Simulation summary

Experimentally, VN (Fm-3m) has a volume of 8.82 Å³/atom (293 K, diffraction). When rock salt vanadium(III) nitride is calculated with PBE, the V/N is 8.7 Å3/atom.
Measurements on unstrained LaNbO4 (C2/c) find a volume of 13.95 Å³/atom (diffraction). When scheelite lanthanum orthoniobate ((001) plane strained biaxially by +1%) is calculated with r²SCAN, the V/N is 14.3 Å3/atom.
We ran PBEsol on silver hydrogen difluoride (R-3m) (at 12 gigapascals) and found that its V/N is 9.8 Å3/atom.
When Hf1 N2 Zr1 (P-6m2) is calculated with PBEsol, the V/N is 11.6 Å3/atom.
When Ga3AlP2As2 (Amm2) is calculated with PBE, the V/N is 22.2 Å3/atom.
We ran PET-OMAD-S (machine-learned potential) on Zn2SeTe (P3m1) and found that its V/N is 25.2 Å3/atom.
We ran PET-MAD-S 1.6 (machine-learned potential) on Br5 Na2 Rb3 (I4/mmm) and found that its V/N is 35.9 Å3/atom.
When C2 N4 Ti3 W3 (P3m1) is calculated with MACE-MPA-0 (machine-learned potential), the V/N is 10.0 Å3/atom.
When Cl4 Pb1 Sn1 (R-3m) ((11-20) plane strained biaxially by -1.2%) is calculated with MACE-MPA-0 (machine-learned potential), the V/N is 28.5 Å3/atom.
When As5 Ga3 In3 N1 (Pm) is calculated with PET-OMat-S (machine-learned potential), the V/N is 24.1 Å3/atom.
As measured, RuTi (Pm-3m) has a volume of 14.47 Å³/atom (diffraction). We ran PBE on B2 RuTi and found that its V/N is 14.6 Å3/atom.
As measured, CuO (C2/c) has a volume of 10.13 Å³/atom (diffraction). When copper monoxide (Cmce) is calculated with rVV10, the V/N is 10.8 Å3/atom.
We ran PBEsol on Cd1 Lu2 Se4 (Fd-3m) and found that its V/N is 26.8 Å3/atom.
When Bi1 Cu6 Ga1 (P-6m2) ((0001) plane strained biaxially by +0.5%) is calculated with PBE, the V/N is 14.7 Å3/atom.
As measured, ZrO2 (P21/c) has a volume of 11.73 Å³/atom (298 K, diffraction). We ran rigid-ion Morse (force field) on anatase-type zirconium(IV) oxide and found that its V/N is 14.2 Å3/atom.
When Ba1 O3 Re1 (P6_3mc) ((0001) plane strained biaxially by -1%) is calculated with PBEsol, the V/N is 15.0 Å3/atom.
When zinc blende gallium bismide ((110) plane strained biaxially by -2%) is calculated with PBE, the V/N is 32.8 Å3/atom.
When Pb2 W1 (P6_222) is calculated with PBEsol, the V/N is 21.7 Å3/atom.
When Ga1 In1 O6 Zn3 (R3m) (at 15 gigapascals) is calculated with SevenNet-l3i5 (machine-learned potential), the V/N is 11.3 Å3/atom.
We ran r²SCAN+D3(BJ) on Ga1 Na1 S1 Se1 (R3m) and found that its V/N is 19.7 Å3/atom.
We ran SevenNet-0 (machine-learned potential) on VW2N3 (P-6m2) and found that its V/N is 10.0 Å3/atom.
When In1 O3 Sc1 (R32) (at 2 gigapascals) is calculated with MACE-MPA-0 (machine-learned potential), the V/N is 12.5 Å3/atom.
As measured, HfO2 (P21/c) has a volume of 11.53 Å³/atom (diffraction). We ran rev-vdW-DF2 on hafnium(IV) oxide (I4/m) and found that its V/N is 14.2 Å3/atom.
We ran SevenNet-0+D3(BJ) (machine-learned potential) on Hf5S6Se4 (Cm) and found that its V/N is 22.4 Å3/atom.